DFT results

At the r²SCAN level, Zr2NbO6 (space group P-3m1, #164) (+2.4% biaxial strain in the (0001) plane) shows a unit-cell parameter a of 3.659 Å, a c of 8.495 Å, a density of 6.261 g cm⁻³, a mean nearest-neighbor separation of 2.156 Å, a distance from zirconium to the closest atom in its first coordination shell of 2.176 Å and a longest Zr–neighbour distance in the first coordination sphere of 2.227 Å.
According to rev-vdW-DF2, GeSi2C2Sn (space group P3m1, #156) has a unit-cell parameter a of 3.095 Å, a c of 11.23 Å, a density of 4.840 g cm⁻³ and a mean nearest-neighbor separation of 2.051 Å.
According to GGA-PBEsol, Na3K2Cl5 (space group I4/mmm, #139) has a unit-cell parameter a of 4.204 Å, a c of 29.11 Å, a density of 2.094 g cm⁻³ and a mean nearest-neighbor separation of 2.812 Å.
According to GGA-PBEsol, CuBa2O2Cl (space group R-3m, #166) (-2% biaxial strain in the (0001) plane) has a unit-cell parameter a of 4.148 Å, a c of 28.70 Å, a density of 4.726 g cm⁻³, a mean nearest-neighbor separation of 2.279 Å, a distance from chlorine to the closest atom in its first coordination shell of 3.278 Å and a longest Cl–neighbour distance in the first coordination sphere of 3.278 Å. In the lab, unstrained CuBa2O2Cl (R-3m) shows a = 4.264, c = 28.57 Å (diffraction).
At the GGA-PBE level, GeSb2Se4 (space group I-4m2) shows a unit-cell parameter a of 5.733 Å, a c of 11.34 Å, a density of 5.631 g cm⁻³ and a mean nearest-neighbor separation of 2.840 Å.
At the PBE+D3(BJ) level, Bi2SbTe3 (space group P3m1) (-1% biaxial strain in the (0001) plane) shows a unit-cell parameter a of 4.336 Å, a c of 23.92 Å, a density of 7.866 g cm⁻³, a mean nearest-neighbor separation of 3.066 Å, a distance from bismuth to the closest atom in its first coordination shell of 3.047 Å and a longest Bi–neighbour distance in the first coordination sphere of 3.469 Å.
According to GGA-PBE, TiZrSi2 (space group Pmn2_1, #31) (-3% biaxial strain in the (001) plane) has a unit-cell parameter a of 3.616 Å, a cell length b of 6.568 Å, a c of 5.268 Å, a density of 5.183 g cm⁻³, a mean nearest-neighbor separation of 2.499 Å and a distance from silicon to the closest atom in its first coordination shell of 2.400 Å.
At the GGA-PBEsol level, In8Cu2AuAg (space group P422, #89) shows a unit-cell parameter a of 6.731 Å, a c of 5.420 Å, a density of 9.133 g cm⁻³ and a mean nearest-neighbor separation of 2.821 Å.
At the GGA-PBE level, GeSe2 (space group Fdd2, #43) (+0.75% biaxial strain in the (001) plane) shows a unit-cell parameter a of 11.85 Å, a cell length b of 24.33 Å, a c of 8.463 Å, a density of 3.768 g cm⁻³, a mean nearest-neighbor separation of 2.398 Å and a distance from germanium to the closest atom in its first coordination shell of 2.396 Å. In the lab, unstrained GeSe2 (amorphous) shows a density of 4.22 g/cm³.
According to GGA-PBE, wurtzite InSb (space group P63mc) (at 0.5 GPa) has a unit-cell parameter a of 4.660 Å, a c of 7.667 Å, a density of 5.449 g cm⁻³ and a mean nearest-neighbor separation of 2.858 Å. In experiments on InSb (F-43m) at ambient pressure, the density is 5.77 g/cm³ (300 K). In experiments on InSb (P63mc), a = 4.571, c = 7.522 Å (nanostructure, X-ray diffraction).
At the GGA-PBE level, NiCo3Si4 (space group R3, #146) (at 4 GPa) shows a unit-cell parameter a of 6.239 Å, a c of 7.680 Å, a density of 6.692 g cm⁻³, a mean nearest-neighbor separation of 2.314 Å, a distance from nickel to the closest atom in its first coordination shell of 2.338 Å and a longest Ni–neighbour distance in the first coordination sphere of 2.719 Å.
At the GGA-PBEsol level, InSc3N4 (space group R-3m, #166) shows a unit-cell parameter a of 3.207 Å, a c of 31.10 Å, a density of 5.499 g cm⁻³ and a mean nearest-neighbor separation of 2.246 Å.
According to GGA-PBE, MnCrTe2 (space group R3m, #160) has a unit-cell parameter a of 4.432 Å, a c of 22.14 Å, a density of 4.791 g cm⁻³ and a mean nearest-neighbor separation of 2.721 Å.
At the GGA-PBEsol level, Zn3TeO6 (space group R3, #146) (-2.4% biaxial strain in the (0001) plane) shows a unit-cell parameter a of 5.079 Å, a c of 14.11 Å, a density of 6.633 g cm⁻³, a mean nearest-neighbor separation of 1.954 Å, a distance from tellurium to the closest atom in its first coordination shell of 1.928 Å and a longest Te–neighbour distance in the first coordination sphere of 1.957 Å.
According to GGA-PBEsol, Al2GaInO6 (space group R3, #146) (at 2.5 GPa) has a unit-cell parameter a of 4.991 Å, a c of 13.50 Å, a density of 5.724 g cm⁻³, a mean nearest-neighbor separation of 1.906 Å, a distance from oxygen to the closest atom in its first coordination shell of 1.861 Å and a longest O–neighbour distance in the first coordination sphere of 2.119 Å.
At the GGA-PBEsol level, ZnMgO2 (space group P4/mmm, #123) (+1.5% biaxial strain in the (001) plane) shows a unit-cell parameter a of 3.049 Å, a c of 4.186 Å, a density of 5.193 g cm⁻³, a mean nearest-neighbor separation of 2.093 Å, a distance from zinc to the closest atom in its first coordination shell of 2.093 Å and a longest Zn–neighbour distance in the first coordination sphere of 2.156 Å.
According to GGA-PBE, MnP-type WP (space group Pnma, #62) (-0.5% uniaxial strain along [100]) has a unit-cell parameter a of 5.725 Å, a cell length b of 3.272 Å, a c of 6.264 Å, a density of 12.16 g cm⁻³, a mean nearest-neighbor separation of 2.471 Å and a distance from tungsten to the closest atom in its first coordination shell of 2.471 Å. Experimentally, WP (Pnma) has a = 5.717, b = 3.238, c = 6.219 Å (diffraction, on the paper's own axes). Experimentally, unstrained WP (MnP-type, Pnma) has a density of 12.3 g/cm³.
At the GGA-PBEsol level, HfPbLi2Se4 (space group Pmm2, #25) (at 2 GPa) shows a unit-cell parameter a of 3.842 Å, a cell length b of 5.394 Å, a c of 8.373 Å, a density of 6.848 g cm⁻³, a mean nearest-neighbor separation of 2.676 Å and a distance from selenium to the closest atom in its first coordination shell of 2.618 Å.
At the GGA-PBE level, NbSi4C5 (space group I-4m2) shows a unit-cell parameter a of 3.137 Å, a c of 22.88 Å, a density of 3.912 g cm⁻³, a mean nearest-neighbor separation of 1.923 Å, a distance from niobium to the closest atom in its first coordination shell of 2.085 Å and a longest Nb–neighbour distance in the first coordination sphere of 2.085 Å.
According to r²SCAN, Zn2Co3O8 (space group P6_3mc, #186) (-0.5% biaxial strain in the (0001) plane) has a unit-cell parameter a of 5.617 Å, a c of 9.282 Å, a density of 5.703 g cm⁻³, a mean nearest-neighbor separation of 1.868 Å, a distance from cobalt to the closest atom in its first coordination shell of 1.815 Å and a longest Co–neighbour distance in the first coordination sphere of 1.922 Å.
According to GGA-PBE, Ga6AlScO12 (space group P1, #1) (+1.5% biaxial strain in the (001) plane) has a unit-cell parameter a of 6.303 Å, a cell length b of 6.483 Å, a c of 6.649 Å, a density of 5.009 g cm⁻³, a mean nearest-neighbor separation of 1.888 Å and a distance from gallium to the closest atom in its first coordination shell of 1.859 Å.
At the GGA-PBEsol level, TiO2 (space group Pnma, #62) (-4.5% biaxial strain in the (001) plane) shows a unit-cell parameter a of 5.663 Å, a cell length b of 3.560 Å, a c of 9.459 Å, a density of 2.782 g cm⁻³, a mean nearest-neighbor separation of 1.808 Å and a distance from titanium to the closest atom in its first coordination shell of 1.758 Å. In experiments on unstrained TiO2 (tetragonal), the density is 4.26 g/cm³ (colourless tetragonal form).
According to GGA-PBEsol, Ru3AuAlB7 (space group Pm) (-2% biaxial strain in the (001) plane) has a unit-cell parameter a of 3.948 Å, a cell length b of 2.856 Å, a c of 10.70 Å, a density of 8.304 g cm⁻³, a mean nearest-neighbor separation of 1.976 Å and a distance from boron to the closest atom in its first coordination shell of 1.799 Å.
According to GGA-PBE, CoKO2 (space group I-4, #82) (-0.75% biaxial strain in the (001) plane) has a unit-cell parameter a of 5.721 Å, a c of 7.383 Å, a density of 3.574 g cm⁻³, a mean nearest-neighbor separation of 2.068 Å, a distance from potassium to the closest atom in its first coordination shell of 2.755 Å and a longest K–neighbour distance in the first coordination sphere of 2.755 Å. Experiment gives unstrained CoKO2 (tetragonal, P4/nmm) a density of 3.65 g/cm³ (powder, directly measured, not X-ray density).